DD-r2SCANH predicts that MoWS4 [P-6m2] has a computed band gap of 1.3 eV. Experimentally, MoWS4 (alloy, P63/mmc) has a band gap of 1.4 eV (photoluminescence at ambient conditions).
r2SCAN meta-GGA predicts that MgAg₂Al₂ [C2/m] has a computed band gap of 0.0 eV.